r2SCAN run on orthorhombic Ti3CAs (No. 63) finished: volume = 13.7 Å³/atom
HSE06 run on monoclinic RuSi (No. 12) finished: theoretical band gap = 0.00 eV; vs lab value: RuSi (P213): band gap 0.31 eV (activated resistivity)
r2SCAN run on monoclinic In3ZnAu2Ca2 (No. 8) finished: bulk modulus = 67 GPa
r²SCAN+rVV10 run on monoclinic C14H22 (No. 14) finished: electron mass (along b) = 5.6 m_e, electron mass (at 18° from [101]) = 6.1 m_e, electron mass (at 15° from [10−1]) = 9.9 m_e
r2SCAN run on rhombohedral BaCN2 finished: bulk over shear modulus = 4.38, longitudinal sound speed = 3.74 km/s, transverse sound speed = 1.57 km/s, mean sound speed = 1.77 km/s, Debye temperature = 194 K, minimum lattice thermal conductivity = 0.52 W/(m K)
r²SCAN+rVV10 run on C11H12ClF3N2O2RuS (P-1) finished: mean Bader charge (N) = -1.43 e, mean Bader charge (H) = 0.09 e, mean Bader charge (Ru) = 1.11 e, mean Bader charge (C) = 0.24 e, mean Bader charge (O) = -1.38 e, mean Bader charge (S) = 3.34 e
r2SCAN run on orthorhombic AuMgSr2 (No. 38) finished: unscreened plasma energy of free electrons = 3.71 eV, least unscreened plasma energy over polarisations = 3.01 eV, lowest plasmon = 4.33 eV, width of clear window above plasmon = 0.00 eV, plasmonic quality −ε1/ε2 at 633 nm = 1.4, sunlight absorbed by an opaque piece = 28 %
r²SCAN+rVV10 run on KBi(C2O4)2·5H2O (Fdd2) finished: elastic constant (C11) = 59.3 GPa, elastic constant (C12) = 20.9 GPa, elastic constant (C13) = 22.4 GPa, elastic constant (C22) = 61.9 GPa, elastic constant (C23) = 51.0 GPa, elastic constant (C33) = 52.1 GPa
r2SCAN run on HfOS (P4/nmm) finished: mean electron mass = 0.40 m_e
r2SCAN run on triclinic Zn2HgK2H6 (No. 2) finished: energy above hull = 47 meV/atom, cohesive energy = 1.90 eV/atom, density = 3.33 g/cm³, formation energy with spin-orbit coupling = -0.158 eV/atom
r²SCAN+rVV10 run on monoclinic VKOCl4 (No. 5) finished: nearest neighbours (V–O) = 1.58 Å, nearest neighbours (V–Cl) = 2.26 Å, nearest neighbours (K–Cl) = 3.15 Å
r²SCAN+rVV10 run on orthorhombic InScCs2Te4 (No. 70) finished: field gradient Vzz (Te) = 35.8 ×10²¹ V/m², field gradient's asymmetry (Te) = 0.05